Computed values

Au1 Ga1 Sc1 in P31m, Li atom occupying an Au lattice site (next to 6 Ga and 3 Sc), 1 in 9; HSE06 hybrid DFT; electronic density of states near the Fermi level (within about 0.4 eV): 0.251 states/eV per atom
MgLaNi2Ga2 in P-3m1; r2SCAN meta-GGA; length of lattice vector a: 4.201 Å; c: 7.067 Å; crystallographic density D_x: 6.456 g/cm^3; mean nearest-neighbour (NN) spacing: 2.606 Å; shortest interatomic distance d_min: 2.455 Å
Ge1 La1 Mg2 Sn1 (100) in I4mm, 11.0 Å film; HSE06 hybrid DFT; work function Φ: 3.7 eV
I6 Mg2 V1 in P-1; DSH; calculated largest spacing between adjacent energy levels near the Fermi level: 4.899 eV; calculated energy gap between occupied and unoccupied states: 4.899 eV; maximum site-projected spin moment: 2.731 μ_B
ordered Pb3Sn2S3Te0.5Se1.5 in Cm; r2SCAN meta-GGA (remark: doubtful: it includes the strain energy of another functional's geometry); alloy formation enthalpy from the R3m parent compounds Pb3Sn2S3Se2 and Pb3Sn2S3Te2: 3.397 meV atom⁻¹
TaNb6 in I4/mmm, (100) surface, 4.9 Å film; r2SCAN meta-GGA; mean nearest-neighbour (NN) spacing: 2.736 Å; height difference between the highest and lowest nuclei in the film: 2.878 Å; shortest interatomic distance d_min: 2.734 Å
WIr3 in Pmmn, (100) surface, 8.7 Å film; HSE06 hybrid DFT; electronic density of states near the Fermi level (within about 0.2 eV): 0.472 states/eV per atom
As1 In6 P3 Sb2 in Pm, neutral As on the In site (site 4 of 6), 24-atom cell; DFT (PBEsol); calculated energy gap between occupied and unoccupied states: 0.000 eV
Br2 Cl1 Y1 in C2/m, nanosheet, 5 layers; HISS; calculated band-gap energy: 5.6 eV
Nb1 Ta2 W9 in Immm; DFT (PBEsol); V/N: 16 Å^3/atom
Ba3 Fe3 Nb1 O14 Si2 in P321; MVS (remark: not the ground state); maximum site-projected spin moment: 4.082 μ_B [measured: ordered moment 4.04 μB (for Fe, at 1.5 K, by neutron diffraction, on a powder)]
ordered Hf1.5Ti0.5BiP (11-20) in P3m1, 3.8 Å film; DFT (PBEsol); electronic density of states near the Fermi level (within about 0.2 eV): 0.670 states/eV per atom
Pd2ZnIn2 in P4/mbm, (100) surface, 6.9 Å film; optPBE-vdW (remark: doubtful); electronic density of states near the Fermi level (within about 0.2 eV): 0.478 states/eV per atom
N4 Nb1 Zr4 (100) in I4/m, 3.5 Å film; r2SCAN meta-GGA; work function Φ: 2.8 eV
ordered GaTe0.5S0.5 in Cm, Zn atom occupying a Ga lattice site (site 1 of 6), 1 in 18; PET-OMat-S+D3(BJ) (machine-learned potential); ΔE_sub: 0.3 eV
Cd1 Na2 Se4 Sn1 in I-42m; HSE06 hybrid DFT; V/N: 26 Å^3/atom